Calculated properties

| compound | space group | system | expt. | functional | remark | result |
|---|---|---|---|---|---|---|
| BiCrO₃ (bismuth chromite) | R32 | uniaxial [0001] strain of -3%, laterally clamped | unstrained BiCrO3 (C2/c): saturation moment per atom = 0.01 μB (in a saturating field, approximate weak net moment of antiferromagnet, below 120 K) | DFT (PBE) | - | net magnetization 0.60 μB/atom |
| Li₂H₂OTe | Pm | - | - | PBE+D3(BJ) | - | calculated energy band gap 0.30 eV |
| AlN (aluminum nitride) | - | using the GaN cell parameters | unstrained AlN (wurtzite, P63mc): static permittivity = 8.8 | r²SCAN+D4 | - | εs 9.0 |
| NbW3Se8 | Pmm2 | -3% biaxial strain in the (010) plane, other dimensions held | - | DFT-LDA | doubtful | electronic density of states near the Fermi level (within about 0.4 eV) 0.291 states/eV per atom |
| lithium tantalum niobium oxide Li₂TaNbO₆ | R3 | - | - | r2SCAN meta-GGA | - | calculated lowest direct bandgap 4.005 eV |
| ordered CdSe₀.₅Te₀.₅ | P3m1 | -0.5% biaxial strain parallel to (11-20) | - | DFT-LDA | - | V/N 30.0 Å³/atom |
| ordered Pt₂Ge₀.₅Si₀.₅ | C2/m | external pressure of 6 GPa | - | DFT (PBEsol) | - | V/N 15.4 Å³/atom |
| ZrSi₂C₂Sn | P3m1 | - | - | rev-vdW-DF2 | doubtful: it includes the strain energy of another functional's geometry | E_f 0.35 eV per atom |
| HfGeTe₄ | Cmc2₁ | +1.5% biaxial strain parallel to (010) | unstrained HfGeTe4 (Cmc21): optical gap = 0.6 eV (assuming an indirect gap, at room temperature, from a Tauc plot of absorption) | HSE06@PBE | - | calculated energy band gap 0.54 eV |
| ordered Cd₀.₈Zn₀.₂Se | I-4m2 | - | - | rSCAN | - | E_f -0.75 eV per atom |
| Mo₄SSe₅Te₂ | Pm | - | - | PBE+D3(BJ) | - | calculated energy band gap 0.48 eV |
| SrHfO₃ (strontium hafnate) | P4/mbm | -1.5% biaxial strain parallel to (110) | unstrained SrHfO3 (orthorhombic perovskite, Pnma): density = 7.6 g/cm³ | DFT (PBEsol) | - | length of lattice vector a 5.699 Å; lattice parameter c 4.079 Å; theoretical density 7.876 g/cm3; mean nearest-neighbour distance 2.156 Å; smallest first-neighbour distance of oxygen 2.039 Å; longest O bond length in the first coordination shell 2.083 Å |
| ordered Mg₀.₅Zn₀.₅O | P-6m2 | - | - | PBE+U | - | orientationally averaged effective hole mass (harmonic average) 1.085 mₑ |
| rubidium chromium oxide Rb₂Cr₄O₇ | Cm | - | - | PBE+U | - | V/N 13.3 Å³/atom |
| scandium aluminum nitride ScAl₅N₆ | R3 | +3% biaxial strain parallel to (11-20) | - | DFT-LDA | doubtful | ΔE vs. the undeformed cell 18.32 meV per atom |
| SnSSe | P-3m1 | - | - | r2SCAN meta-GGA | - | electronic density of states near the Fermi level (within about 0.2 eV) 0.383 states/eV per atom |
| chalcopyrite MgSiP2 | I-42d | - | - | DFT (PBEsol) | - | ΔE relative to Pna21 -2.41 meV per atom |
| yttrium indium nitride YInN₂ | P4/nmm | under biaxial strain of +1.5% in the (001) plane, other dimensions fixed | - | DFT (PBE) | doubtful | average ε∞ 10.18 |
| R8 silicon | - | +1% biaxial strain parallel to (0001) | unstrained Si (diamond cubic, Fd-3m): band gap = 1.1 eV | revPBE | - | calculated energy band gap 0.00 eV |
| cesium gold sulfide Cs₄Au₆S₅ | P31m | - | - | r2SCAN meta-GGA | - | orientationally averaged effective hole mass (harmonic average) 2.628 mₑ |
| V2STe2 | P3m1 | - | - | DFT (PBE) | - | length of lattice vector a 3.818 Å; lattice parameter c 8.856 Å; theoretical density 5.781 g/cm3; mean nearest-neighbour distance 2.523 Å; smallest first-neighbour distance of vanadium 2.204 Å; longest V bond length in the first coordination shell 2.735 Å |
| calcium cadmium phosphide CaCd₂P₂ | P-3m1 | - | - | DFT (PBEsol) | - | lowest optical phonon frequency at Γ (imaginary shown as negative) 76.11 cm^-1 |
| alpha-cristobalite-like CO2 | P41212 | - | CO2 (alpha-CO2 (cubic), Pa-3): highest zone-centre phonon = 2344 cm⁻¹ (film, 65 K, infrared transmission spectroscopy) | DFT (PBEsol) | without LO-TO splitting | highest-frequency Γ mode without LO–TO splitting 1242 cm^-1 |
| Mn₂CoNi intermetallic | P2/m | +2.4% biaxial strain parallel to (001) | - | SevenNet-0 (machine-learned potential) | - | ΔE vs. the undeformed cell 9.292 meV per atom; mean in-plane normal stress in the tension-positive convention 5.169 GPa |
| InGaAsSb | R3m | - | - | DFT (PBEsol) | - | V/N 28.6 Å³/atom |
| SbTe₄ | P4/mcc | - | - | DFT (PBE) | - | V/N 33.8 Å³/atom |
| ZnGePAs | I2₁2₁2₁ | uniaxial [010] strain of -1% | - | DFT (PBE) | - | calculated energy band gap 0.57 eV |
| β-Y2Si2O7 | C2/m | -0.75% biaxial strain in the (100) plane | - | HSE06@PBE | - | calculated lowest direct bandgap 6.689 eV |
| indium aluminum oxide InAlO₃ | R3c | - | - | revPBE | - | calculated lowest direct bandgap 2.554 eV |
| 2H-CuInO2 | P63/mmc | - | - | DFT (PBE) | - | E_f -1.11 eV per atom |
| PbSnSSe | Pmm2 | -0.75% biaxial strain in the (001) plane | - | DFT (PBE) | - | V/N 27.9 Å³/atom |
| IrPt₃Al₆ intermetallic | P3m1 | - | - | DFT (PBEsol) | - | E_f -0.95 eV per atom |